First-principles data

r²SCAN predicts that Heusler ScCo2Sn has a V/N of 14.8 A^3/atom. As measured, it has a volume of 14.81 Å³/atom (diffraction).
LDA predicts that Re3S3Se2Te in Cm, monoclinic has a V/N of 18.9 A^3/atom.